CaCu3Ru4O12 (Im-3): calculated and measured properties

Lattice constant a. Calculations give 7.466 Å with PBE. In the lab it is 7.421 Å (295 K, powder X-ray diffraction), 7.43 Å (cubic A-site ordered quadruple perovskite) and 7.428 Å (diffraction).

Debye temperature. Calculations give 589 K with r2SCAN. Measurements give 451 K (polycrystal, calorimetric, C = γT + βT³ fit above 2 K) and 519 K (polycrystal, calorimetric, T³ term of the heat capacity).

Volume. Calculations give 10.18 Å³/atom with r2SCAN, 10.49 Å³/atom with SevenNet-l3i5 (machine-learned potential), 10.53 Å³/atom with MACE-MPA-0 (machine-learned potential), 9.96 Å³/atom with PBEsol and 10.41 Å³/atom with PBE. Experiment gives 10.25 Å³/atom (diffraction).